Formula  Space group  Case  Theory  Result  measured
LiTlS  P4/nmm  -  r2SCAN meta-GGA  density 6.06 g/cc; energy above the convex hull of competing phases 35 meV/atom; cohesive energy per atom 3.13 eV/atom  -
CON6  Pnma  (112) face  r2SCAN+rVV10  surface formation energy 0.16 J/m2  -
Hg3Bi4Sb2  P-1  -  r2SCAN+rVV10  enthalpy of formation 0.05 eV/atom  -
BiMg2FeO6  R3  -  HSE06 hybrid DFT  theoretical lowest direct bandgap 2.69 eV  -
CuAl3As2Se2  P-4m2  -  r2SCAN meta-GGA  enthalpy of formation -0.68 eV/atom  -
Ti2S3  C2/m  (10-1) face  r2SCAN meta-GGA  surface formation energy 0.47 J/m2  -
W2MnB2  P4/mbm  -  r2SCAN+rVV10  volume 10.6 Å3/atom  volume = 10.58 Å³/atom (diffraction)
ordered Hf0.75Zr0.25N  Pm-3m  -  r2SCAN meta-GGA  magnetic moment 0.00 μB/atom  -